{"formula": "TiRuCoGa", "sg": "F-43m", "xc": "BEEF-vdW", "density of states within about 0.2 eV of the Fermi level [states/eV per atom]": 0.151, "mean Fermi velocity [10⁵ m/s]": 2.858}
{"formula": "Ba3Mg3AsN2H3", "sg": "R3", "xc": "HSE", "theoretical smallest direct gap [eV]": 2.099}
{"formula": "RbZn4P2Bi", "sg": "R-3m", "xc": "r2SCAN+SOC", "remark": "doubtful: it includes the strain energy of another functional's geometry", "energy of formation [eV per atom]": -0.24}
{"formula": "Ge2N2O", "sg": "Cmc2_1", "xc": "r²SCAN", "density [g/cm³]": 4.555, "mean distance to the nearest neighbour [Å]": 1.784, "lattice constant a [Å]": 9.329, "lattice constant b [Å]": 5.774, "lattice constant c [Å]": 5.124, "mean distance from the Ge site to its 4 nearest neighbours [Å]": 1.811, "measured": "a = 9.312, b = 5.755, c = 5.105 Å (diffraction, on the paper's own axes)"}